Computed values

Formula; Space group; Case; Functional; Remark; Result; observed
C2Si; P3m1, No. 156; -; r2SCAN meta-GGA; -; theoretical energy gap 1.6 eV; -
silica (SiO2); P6_222, No. 180; (0001)-plane biaxial strain: +1.5%, cell clamped out of plane; PBE0@PBE; -; theoretical energy gap 8.1 eV; unstrained SiO2 (amorphous, fused silica): band gap 8.9 eV
GaB3N2P2; Imm2, No. 44; (010)-plane biaxial strain: +1.6%, cell clamped out of plane; GFN1-xTB (tight binding); -; "strain energy per atom 6.840 meV atom⁻¹; direction-averaged in-plane stress σip (positive for tension) 4.690 GPa"; -
Sn4S2SeTe; Pm; -; r2SCAN+rVV10; -; average volume per atom 28 Å3/atom; -
In5AlN6; R3, No. 146; biaxially strained by -1.2% in the (0001) plane; WC; -; theoretical energy gap 0.2 eV; -
gallium-II; I-43d, No. 220; biaxially strained by -1% in the (111) plane; DFT (PBE); -; "average DOS within approximately ±0.2 eV of the Fermi level 0.427 states/eV per atom; strain energy per atom 0.394 meV atom⁻¹; direction-averaged in-plane stress σip (positive for tension) -0.526 GPa"; -
GeSiO3; Amm2, No. 38; -; DFT (PBEsol); -; average volume per atom 12 Å3/atom; -
Ga7AsSb6; R3m, No. 160; -; DFT (PBE); -; average volume per atom 29 Å3/atom; -
AlSbTe3; R3m, No. 160; -; vdW-DF-C09; -; average volume per atom 29 Å3/atom; -
CdCl2-type NiCl2; R-3m; at 3 GPa; DFT-LDA; -; maximum local spin moment 1.341 μB; NiCl2 (R-3m) at ambient pressure: ordered moment 2.11 μB (for Ni)
zirconium silicate (ZrSiO4); P6_3mc, No. 186; -; rigid-ion Morse (force field); without LO-TO splitting; highest-frequency Γ mode without LO–TO splitting 1074 1/cm; ZrSiO4 (zircon, tetragonal, I41/amd): highest zone-centre phonon 1008 cm⁻¹ (Raman spectroscopy)
cubic MoC; Fm-3m; -; DFT (PBEsol); without LO-TO splitting; highest-frequency Γ mode without LO–TO splitting 404 1/cm; -
TiPtSi; Pnma, No. 62; biaxially strained by -3% in the (001) plane; DFT (PBEsol); without LO-TO splitting; highest-frequency Γ mode without LO–TO splitting 467 1/cm; -
HfSiS; P4/nmm, No. 129; constrained to the HfSiSe lattice; PBE+D3(BJ); doubtful; average DOS within approximately ±0.2 eV of the Fermi level 0.128 states/eV per atom; -
GeSi5N8; Pm, No. 6; biaxially strained by +2% in the (001) plane; mBJ; -; theoretical energy gap 5.2 eV; -
lutetium monosilicide (LuSi); Cmcm, No. 63; -; r2SCAN meta-GGA; -; lattice parameter b 10.23 Å; -
AgI; F-43m; -3% biaxial strain in the (001) plane; DFT (PBE); -; lowest optical phonon frequency at Γ (imaginary shown as negative) 90.17 1/cm; -
Sb2O5; P21/c; -; r2SCAN meta-GGA; -; "lattice parameter along the a axis 9.794 Å; lattice parameter b 4.848 Å; cell parameter along the c axis 7.208 Å; crystal density 6.706 g/cm³; average distance from each atom to its closest neighbor 1.939 Å; lattice angle β of the conventional cell 110.5 deg"; Sb2O5 (C2/c): density 6.7 g/cm³
Al3P2As; P-3m1, No. 164; biaxially strained by +3% in the (0001) plane; DFT-LDA; -; average DOS within approximately ±0.2 eV of the Fermi level 0.366 states/eV per atom; -
HfTi2VO8; Cmmm, No. 65; biaxially strained by -0.8% in the (010) plane; DFT (PBE); -; net magnetic moment μ 0.1 μB/atom; -
Co2Pt2SiGe; P-6m2; -; DFT (PBE); -; "average DOS within approximately ±0.2 eV of the Fermi level 0.659 states/eV per atom; spin polarization near EF -20.45 %; maximum local spin moment 0.995 μB"; -
HfZrSe2Te2; -; 2D slab, biaxial in-plane strain ε = +1.2%; DFT-LDA; doubtful; E_vac − EF 5.0 eV; -
LaRh3Ga2; P6/mmm, No. 191; biaxially strained by +2% in the (0001) plane; r2SCAN meta-GGA; doubtful: the k-mesh, or the interpolation on it, may be too coarse; average DOS within approximately ±0.2 eV of the Fermi level 0.526 states/eV per atom; -
AgNi3Al4; P4/mmm, No. 123; -; DFT (PBEsol); -; formation energy -0.5 eV/atom; -